[DFT (PBEsol)] Ca2HgPb [Fm-3m]: formation energy = -0.66 eV per atom
[DFT (PBEsol)] rhombohedral In2O3, +1.5% biaxial strain in the (11-20) plane (remark: without LO-TO splitting): highest zone-center phonon frequency = 576 cm⁻¹ [expt.: In2O3 (R-3c): highest zone-centre phonon 590 cm⁻¹ (the highest Raman-active mode, of Eg symmetry, at room temperature, by Raman scattering, on a powder)]
[WC] LaRu2As2 [I4/mmm]: density of states within about 0.2 eV of the Fermi level = 0.516 states/eV per atom
[DFT (r2SCAN)] PtMnO4 [I4_1md, #109]: largest spin moment on one atom = 2.522 μB
[DFT (r2SCAN)] PtO [P42/mmc]: elastic constant C44 = 40.55 GPa, Poisson's ratio (Hill average) = 0.406, longitudinal speed of sound in a polycrystal = 4.468 km/s, transverse speed of sound in a polycrystal = 1.781 km/s, elastic Debye temperature = 255.7 K
[DFT (PBEsol)] AgAlSiTe4 [I-4] (remark: without LO-TO splitting): highest zone-center phonon frequency = 358 cm⁻¹
[DFT (r2SCAN)] ZnAg2GeTe4 [I-4, #82]: mean electron effective mass = 0.06 electron masses
[DFT (PBEsol)] RhCdTlBr6 [P312, #149]: formation energy = -0.78 eV per atom
[r²SCAN+rVV10] Ti2Ag4Ni2B [I4/mmm]: formation energy = 0.27 eV per atom
[DFT (PBEsol)] SrNaP [P4/nmm, #129]: formation energy = -0.62 eV per atom
[HSE12] Mo2CGe [R3m, #160], on the lattice of V2CGe: computed band gap = 0.00 eV
[DFT (r2SCAN)] GaB4As2P2Sb [P1]: density = 4.891 g/cm³, mean distance to the nearest neighbour = 2.067 Å, lattice constant a = 4.974 Å, lattice constant b = 6.036 Å, lattice constant c = 6.056 Å, mean distance from P to its 3 nearest neighbours = 1.991 Å
[MACE-MPA-0 (machine-learned potential)] Pt8Cu2ZnHg [I4/mmm]: elastic constant C44 = 67.17 GPa, Poisson's ratio (Hill average) = 0.361, longitudinal speed of sound in a polycrystal = 3.938 km/s, transverse speed of sound in a polycrystal = 1.837 km/s, elastic Debye temperature = 248.4 K
[hybrid DFT (HSE06)] Ga2CuLa [R-3m, #166], on the lattice of LaAuGa2 (remark: without LO-TO splitting): highest zone-center phonon frequency = 166 cm⁻¹
[DFT-LDA] GaAgZr [P-6m2, #187]: formation energy = -0.40 eV per atom
[vdW-DF3-opt1] ScClIBr [C2, #5]: hole mass (harmonic mean over directions) = 0.967 m_e, highest zone-centre vibration of the computed cell = 312.9 cm⁻¹